DFT results

1T-HfS₂ (P-3m1); PBE+D3(BJ) (remark: without LO-TO splitting); highest phonon wavenumber at q = 0 (without LO–TO splitting) 333 cm⁻¹ [experiment: highest zone-centre phonon 338 cm⁻¹ (Raman at room temperature)]
ordered CdS₀.₅Se₀.₅ (P3m1), -4.5% (0001) biaxial strain, out-of-plane dimension fixed; DFT-PBEsol (remark: without LO-TO splitting); highest phonon wavenumber at q = 0 (without LO–TO splitting) 307 cm⁻¹